First-principles data

[WC] Al3NiPt2 (P-4m2, #115), at a pressure of 16 GPa: average volume per atom = 15.2 A^3/atom
[PBEsol] AlTiBr6 (R-3, #148): lowest optical-branch frequency at the BZ center (negative for an imaginary mode) = 68.44 1/cm
[HSE06] FeMnNi2 (Pmm2, #25) (remark: doubtful: it includes the strain energy of another functional's geometry): enthalpy of formation = 0.00 eV atom⁻¹
[PET-OMat-S (machine-learned potential)] Al4NiMoRu2 (P4mm, #99) (remark: without LO-TO splitting): maximum zone-center phonon frequency (no LO-TO splitting) = 349 1/cm
[r²SCAN] Ga3PdPt2LaCa2 (Amm2, #38), at a pressure of 3 GPa: mass per unit volume = 8.607 g/cm3, nearest-neighbor distance averaged over all atoms = 2.749 angstrom, shortest Ca–neighbor distance in the first coordination shell = 2.927 angstrom, d_max from Ca to its first coordination shell = 3.260 angstrom, volume change = -3.216 %
[r2SCAN+rVV10] Ti3Ag2Al (P4/mmm): average volume per atom = 16.3 A^3/atom
[r²SCAN] Ba4SnGe3O12 (P1), +2% biaxial strain in the (001) plane: hole effective mass m_h* harmonically averaged over directions = 3.119 m_e, mean in-plane stress σ_∥ (positive = tensile) = 1.997 GPa
[r²SCAN] AuBaSeF (P4/nmm, #129): lowest optical-branch frequency at the BZ center (negative for an imaginary mode) = -70.16 1/cm
[HSE06] CrSc3N (Pm-3m, #221) (remark: not the ground state): net spin moment = 1.15 Bohr magnetons per atom
[GAM] Cu4Ni3Rh (I4/mmm, #139), at a pressure of 15 GPa: net spin moment = 0.22 Bohr magnetons per atom
[TM] PbRh2Cr (I4/mmm, #139), under biaxial strain of -1% in the (001) plane: average DOS within approximately ±0.4 eV of the Fermi level = 0.533 states/eV per atom, highest spin moment of any atom = 2.947 μB
[SevenNet-l3i5 (machine-learned potential)] TaLaSn2O6 (R-3, #148): average volume per atom = 16.0 A^3/atom
[PBEsol] Co3Al2 (P4/mmm): average DOS within approximately ±0.2 eV of the Fermi level = 0.678 states/eV per atom, DOS spin polarization near E_F = -28.66 %, highest spin moment of any atom = 1.780 μB, spin-orbit-induced magnetic anisotropy energy (positive for an easy axis) = -0.018 meV atom⁻¹, uniaxial magnetocrystalline anisotropy constant K_u (positive for easy axis) = -0.252 MJ/m³, orbital magnetic moment μ_L of the most magnetic species = 0.025 μB
[r2SCAN+SOC] W3As4 (I4/mmm, #139): average volume per atom = 16.2 A^3/atom
[PBEsol] Mo4W3 (Fmm2, #42), at a pressure of 6 GPa: average DOS within approximately ±0.2 eV of the Fermi level = 0.573 states/eV per atom
[PBEsol] CeCs2Cl6 (P-3m1, #164): C33 = 20.76 GPa, C44 = 5.20 GPa, ν (Hill average) = 0.292, isotropic aggregate V_P = 2.503 km/s, transverse wave speed c_T in a polycrystalline solid = 1.356 km/s, Debye temperature from elastic constants = 142.2 K
[PET-OMat-S (machine-learned potential)] FeRb2F5 (P4/mmm, #123), +3% strain applied along the [001] axis: average volume per atom = 20.5 A^3/atom; vs observed: unstrained FeRb2F5 (Pnma): volume 16.48 Å³/atom (diffraction)
[PET-OMat-S (machine-learned potential)] HfFeAs (P-62m), on the lattice of NbFeAs: bulk modulus K = 206 GPa
[PBEsol] Ga2ZnPd4Sc (P4/mmm, #123), P4/mmm ordering, 67% unlike pairs: average volume per atom = 14.8 A^3/atom
[rev-vdW-DF2] Ge3TeSSe4 (P3m1, #156): average volume per atom = 23.1 A^3/atom
[PBEsol] PmPo (Fm-3m, #225): lattice parameter a = 6.376 angstrom, mass per unit volume = 9.069 g/cm3, nearest-neighbor distance averaged over all atoms = 3.188 angstrom; vs observed: a = 6.36 Å (diffraction)
[LDA] AuCN (P6mm, #183): calculated electronic band gap = 2.78 eV
[B3LYP] Mg3Hg5S7Se (P3m1), on the lattice of Cd3Hg5S7Se: calculated lowest direct bandgap = 0.781 eV
[HSE06] In3PBi2 (P4/mmm): average DOS within approximately ±0.2 eV of the Fermi level = 0.421 states/eV per atom